{"compound": "Sc2AgTiN4", "space_group": "P-6m2", "system": "-0.5% (0001) biaxial strain", "method": "PBEsol", "computed band gap [eV]": 0.00}
{"compound": "Cd2HgZnS4", "space_group": "Cm", "method": "LDA", "mean electron mass [m_e]": 0.10}
{"compound": "1T-ZrSe2", "space_group": "P-3m1", "system": "on the lattice of SnSe2", "experiment": "unstrained ZrSe2 (P-3m1): smallest direct gap 1.61 eV", "method": "PBE+D3(BJ)", "computed smallest direct gap [eV]": 0.799}
{"compound": "Cd3SSeTe", "space_group": "Cm", "system": "Cm order with 57% unlike pairs", "method": "PBEsol", "volume [Å³/atom]": 28.8}
{"compound": "α-CoSO4", "system": "nonmagnetic calculation", "method": "PBE+U", "remark": "doubtful: it includes the strain energy of another functional's geometry", "energy relative to the ferromagnetic start [meV per Co atom]": 2132}
{"compound": "ScBi2FeO6", "space_group": "R3", "system": "uniaxially strained by +1.2% along [0001]", "method": "PBEsol", "largest spin moment on one atom [μB]": 3.939, "energy relative to the unstrained cell [meV/atom]": 0.515, "uniaxial stress, positive in tension [GPa]": 1.367}
{"compound": "Si2CGe", "space_group": "I-42d", "system": "+1% (001) biaxial strain", "method": "PBEsol", "volume [Å³/atom]": 15.0}
{"compound": "CO2", "space_group": "P3121", "experiment": "CO2 (Pa-3): volume 14.82 Å³/atom (150 K, diffraction)", "method": "LDA", "volume [Å³/atom]": 7.0}
{"compound": "K3GaSe3", "space_group": "P21/c", "system": "-1.5% biaxial strain in the (010) plane", "method": "WC", "computed band gap [eV]": 2.06}
{"compound": "Al2CS", "space_group": "R3m", "system": "uniaxially strained by -1% along [11-20]", "method": "PET-OMAD-S (machine-learned potential)", "volume [Å³/atom]": 15.2}
{"compound": "LiInO2", "space_group": "P-6m2", "system": "pressure: 4 GPa, input structure: P3m1", "method": "PBE0@PBE", "computed smallest direct gap [eV]": 3.247}
{"compound": "rock-salt SrO", "space_group": "Fm-3m", "experiment": "electron mass 0.77 m_e (polaron, Hall mobility)", "method": "revPBE+D3(BJ)", "mean electron mass [m_e]": 0.53}